In experiments on YS (Fm-3m), the volume is 20.65 Å³/atom (diffraction). We ran r2SCAN+rVV10 on rocksalt yttrium monosulfide (No. 225) and found that its volume per atom is 20.9 Å3/atom.
We ran r2SCAN, from the Fermi surface on ThCr2Si2-type SmCo2Si2 and found that its mean plasma energy ħω_p is 4.07 eV.
When the (2 0 1) Ti2Cr2C3 surface (No. 12) is calculated with DFT (r2SCAN), the surface energy γ is 2.26 J m-2.
When lead polonide (No. 225) is calculated with DFT (r2SCAN), the ε_elec from r2SCAN is 34.84.